Calculated properties

At the MACE-MPA-0 (machine-learned potential) level, fluorite-type CuAl2 [Fm-3m] shows a longitudinal speed of sound in a polycrystal of 6.475 km/s, a transverse speed of sound in a polycrystal of 3.598 km/s and an elastic Debye temperature of 472.0 K. Measurements on CuAl2 (I4/mcm) find a Debye temperature of 402 K (single crystal, from elastic constants, pulse-echo-overlap elastic constants at 4.2 K). According to GGA-PBEsol, InGa3AlAs5 [C2] (C2 order with 50% unlike pairs) has a volume of 23.8 Å³ per atom. According to r²SCAN, orthorhombic Cu6SbAsSe8 [Amm2] (+1.5% biaxial strain in (001), no Poisson relaxation) has a mean distance to the nearest neighbour of 2.431 Å, a shortest distance from As to its first shell of neighbours of 2.499 Å and a longest distance from As to its first shell of neighbours of 2.509 Å. According to optB88-vdW, tetragonal Zr2BiCsO6 [P4/mmm] has a computed band gap of 1.95 eV. At the LDA level, WReS4 [P-6m2] (on the lattice of WReSe4) shows a density of states within about 0.2 eV of the Fermi level of 0.474 states/eV per atom. At the r²SCAN level, trigonal GeSi2 [P-3m1] (-1% equibiaxial strain in (0001)) shows a volume of 20.7 Å³ per atom. At the r²SCAN level, trigonal Sn3SiC2 [P3m1] (-2.4% equibiaxial strain in (0001)) shows a density of states within about 0.2 eV of the Fermi level of 0.240 states/eV per atom. At the EAM (force field) level, tetragonal TaCo2Ti [P4/mmm] (remark: not the ground state) shows a volume of 14.1 Å³ per atom. According to PBE+rVV10L, ZrGeO4 [Pmma] has a mean electron mass of 0.41 electron masses. At the LDA level, monoclinic Al3P2As [Cm] shows an energy of formation of -0.58 eV per atom. At the rev-vdW-DF2 level, cubic CrS2 [Fd-3m] (R-3m before relaxation) shows a computed band gap of 0.00 eV. According to SCAN, hexagonal Ni2La2I [P-6m2] (-1.5% equibiaxial strain in (11-20)) has a density of states within about 0.2 eV of the Fermi level of 0.914 states/eV per atom. At the r²SCAN level, rhombohedral ZnSiN2 [R3m] (+1.2% equibiaxial strain in (0001)) shows a computed smallest direct gap of 0.961 eV. At the PBE0 level, PbZn5S6 [P3m1] (on the lattice of CdZn5S6) shows a computed smallest direct gap of 2.914 eV. According to MACE-MPA-0 (machine-learned potential), BeSO4 [I-4] (-1% uniaxial strain along [110]) has a volume of 12.3 Å³ per atom. When unstrained BeSO4 (I-4) is measured, the volume is 11.59 Å³/atom (diffraction). According to CHGNet 0.3.0+D3(BJ) (machine-learned potential), Ga3NAs2 [I-4m2] has a volume of 18.4 Å³ per atom.